| compound | symmetry | case | measured | method | theoretical E_gap [eV] |
|---|---|---|---|---|---|
| Fe | Fm-3m, no. 225 | spins parallel | Fe (Im-3m): band gap 0 eV (a metal, no gap) | AM05 | 0.00 |
| C2H12F6N6Ti | C2/m, no. 12 | - | - | HSE06+D3 | 4.48 |
| S2Se3Sn5 | I4/mmm, no. 139 | on the lattice of Ge5S2Se3 | - | r2SCAN | 0.00 |
| KAsS3 | Immm | - | - | HSE06 | 2.27 |
| Cd2HgMg3Se6 | P3m1, no. 156 | - | - | HSE06 | 1.61 |
| Ca2Rh | Pnma, no. 62 | - | - | HISS | 0.00 |
| Zr4FeIr3 | I4/mmm | - | - | PBEsol+DMFT | 0.00 |
| Al4As5BiIn2 | P3m1, no. 156 | -0.75% biaxial strain in the (0001) plane | - | AM05 | 0.00 |
| PtS2Se2Ti | P-3m1, no. 164 | on the lattice of TiSnS2Se2 | - | LDA | 0.21 |
| CGeSi | Ima2, no. 46 | at 1.5 GPa | - | r2SCAN | 0.00 |
| In2MoO6 | I-42m, no. 121 | - | - | HSE06 | 3.60 |
| MoO3Zn | R3c, no. 161 | - | - | WC | 0.00 |
| BaCdO8S2 | R-3, no. 148 | on the lattice of BaMnS2O8 | - | HSE06 | 6.73 |
| Hf3Cr2In3 | Immm | spins ferromagnetic | - | mBEEF | 0.00 |
| Na2S4TaV | P-6m2, no. 187 | - | - | PBEsol | 0.27 |
| NbS4Se2Sn2 | C2/m, no. 12 | -1.5% biaxial strain in the (001) plane | - | HSE06+D3(BJ) | 0.00 |
| AgGaS2 | R-3m, no. 166 | +1.5% shear strain between [11-20] and [1-100] | unstrained AgGaS2 (I-42d): band gap 2.73 eV (direct) | GW (G0W0@r2SCAN) | 1.79 |
| BaAgCu2 | R-3m | - | - | MS-PBEl | 0.00 |
| GaHfNiPd | F-43m, no. 216 | - | - | MS-B86bl | 0.00 |
| IrPtSr2 | R3m, no. 160 | - | - | r2SCAN | 0.00 |
| LuO8ScTa2 | P2, no. 3 | +1.5% biaxial strain in the (100) plane, other dimensions held | - | r2SCANh | 5.43 |
| HfNbS3Te | P3m1 | -1.5% uniaxial strain along [1-100] | - | rev-vdW-DF2 | 0.00 |
| Mg2OsGa3 | R-3m | - | - | r2SCAN | 0.00 |
| NiRh5 | P-3m1, no. 164 | - | - | rVV10 | 0.00 |